CsKH$_{6}$SnO$_{6}$ (R3), ε$_{biax}$ = +3% in the (0001) plane, all other strains zero
functional: r²SCAN
m$_{e}$*: 0.43 m₀

ordered PtIrSi$_{0.5}$Ge$_{1.5}$ (Pm)
functional: r²SCAN
average distance from the Ir site to its 10 nearest neighbors: 2.681 Å

Fe$_{7}$Co (Cmmm)
functional: PBEsol
D(E) averaged from about 0.2 eV below to about 0.2 eV above E$_{F}$: 0.879 states/eV per atom
spin polarization around the Fermi energy: 31.70 %
largest local spin magnetic moment μ$_{spin}$: 2.385 Bohr magnetons

Ga$_{2}$PN (P$\bar{4}$m2)
functional: PET-MAD-S 1.6+D3(BJ) (machine-learned potential)
volume per atom: 15 Å^3/atom

In$_{3}$La (Pm$\bar{3}$m)
functional: PET-OMAD-S (machine-learned potential)
elastic modulus C$_{44}$: 30.32 GPa
Poisson's ratio ν$_{H}$ in the Hill approximation: 0.297
longitudinal sound speed in the polycrystalline material: 3.495 km/s
transverse acoustic velocity v$_{T}$ in polycrystalline form: 1.879 km/s
Debye temperature (elastic): 210.9 K
experimental value: Debye temperature 168.5 K (calorimetric, from lattice specific heat above 20 K)

In3GaSe4 (I-42m)
functional: r²SCAN
formation energy per atom: -0.6 eV per atom

VPtS4 (C2/m), on the lattice of VPtSe4
functional: PBE+D3(BJ)
total magnetic moment per atom: 0.2 μ_B/atom

Cu$_{6}$Sn$_{5}$ (C2/c), (001) biaxial strain, ε = +1%
functional: PBEsol
computed bandgap: 0.0 eV
experimental value: unstrained Cu6Sn5 (C2/c): band gap 0 eV (metallic, no gap)

PbCdH4 (P4/mmm, No. 123)
functional: PBE
remark: without LO-TO splitting
top zone-centre optical mode: 920 cm-1

vanadium dioxide(B), -3% axial strain in the [100] direction
functional: PBEsol
maximum first-shell O–neighbour separation r$_{max}$: 2.327 Å
average lateral strain: 1.050 %

Co2Ni (Cm), +3% uniaxial strain along [001]
functional: LDA
D(E) averaged from about 0.2 eV below to about 0.2 eV above E$_{F}$: 0.984 states/eV per atom
spin polarization around the Fermi energy: -69.31 %
largest local spin magnetic moment μ$_{spin}$: 1.711 Bohr magnetons

In$_{2}$GaPSb$_{2}$ (I$\bar{4}$m2), -1% axial strain in the [001] direction
functional: PBE0
computed bandgap: 1.0 eV

PbSnO$_{2}$S (P4/mmm)
functional: HSE06
computed bandgap: 0.0 eV

ordered Sn$_{0.5}$Si$_{0.5}$O$_{2}$ (Cmmm), (001) biaxial strain, ε = -1%
functional: SCAN
ΔE vs. the undeformed cell: 3.169 meV per atom
average in-plane stress (σ$_{xx}$ + σ$_{yy}$)/2 (tensile > 0): -4.829 GPa

AlGa$_{2}$N$_{3}$ (Cm)
functional: r²SCAN
remark: doubtful: it includes the strain energy of another functional's geometry
formation energy per atom: -0.9 eV per atom

Cs3KV2F12 (P-4m2)
functional: r²SCAN
total magnetic moment per atom: 0.1 μ_B/atom

PtNi$_{3}$Sn$_{2}$Si$_{2}$ (Pm)
functional: SevenNet-l3i5 (machine-learned potential)
VRH shear modulus G: 31.78 GPa
VRH Young's modulus: 88.26 GPa

MoSSe (P63mc)
functional: GFN1-xTB (tight binding)
remark: doubtful: it relaxed to a cell whose proportions differ from the given one's by over 8%
volume per atom: 19 Å^3/atom

W2Mo2BP (P21)
functional: r²SCAN
formation energy per atom: -0.1 eV per atom

VTeF2 (P4/mmm)
functional: WC
remark: not the ground state
total magnetic moment per atom: 0.3 μ_B/atom

Sc$_{3}$GaC (Pm$\bar{3}$m)
functional: PET-OMAD-S (machine-learned potential)
VRH shear modulus G: 80.28 GPa
VRH Young's modulus: 188.9 GPa
elastic modulus C$_{11}$: 222.9 GPa
elastic modulus C$_{12}$: 34.60 GPa
elastic modulus C$_{44}$: 72.16 GPa
Poisson's ratio ν$_{H}$ in the Hill approximation: 0.177

V$_{3}$Sb$_{2}$ (R$\bar{3}$m)
functional: r2SCAN+rVV10
volume per atom: 18 Å^3/atom

Fe$_{3}$Ni$_{2}$ (Fmmm), (001) biaxial strain, ε = +0.5%
functional: EAM (force field)
volume per atom: 11 Å^3/atom

SrSi$_{2}$ (strontium disilicide) (P4$_{1}$32), (111) biaxial strain, ε = -4.5%
functional: r²SCAN
lowest ω$_{opt}$(Γ) (< 0 if imaginary): 58.37 cm-1